CrN (I4/mmm), -1.6% uniaxial strain along [110] by PBE => net moment 0.0 μB per atom
LiMn₂Te₄ (Fd-3m), ferromagnetic by r²SCAN => net moment 1.0 μB per atom
C₂Fe₃Ga₂Mn₃ (P-4m2) by PBE (remark: doubtful) => net moment 0.9 μB per atom
Fe2Ni5 (C2/m) by revPBE => net moment 1.2 μB per atom
K2FeCoSe4 (C2), -2.4% biaxial strain in the (001) plane by PBEsol => net moment 0.1 μB per atom
AlBiPd₂V₄ (Cm), in the Mn₄Pd₂AlBi lattice by PBEsol => net moment 0.1 μB per atom
1T-FeI₂ by r2SCAN+rVV10 => net moment 0.0 μB per atom
BiVTe4 (P-6m2) by PBE => net moment 0.1 μB per atom
BiS₄V (P-6m2), under uniaxial strain of +1.6% in the [11-20] direction by LDA => net moment 0.1 μB per atom
Co₃S₂Sn₂ (R-3m), antiferromagnetic order between adjacent (0001) planes by vdW-DF-cx (remark: doubtful: the smearing may have much effect on the result) => net moment 0.0 μB per atom [experiment: Co3S2Sn2 (shandite, R-3m): saturation moment per atom = 0.1329 μB (magnetometry)]
AsLiMn (P4/nmm), under biaxial strain of +0.5% in the (001) plane by PBE => net moment 0.0 μB per atom
Fe₃NiO₈Ti₂ (C2/c) by r²SCAN => net moment 0.1 μB per atom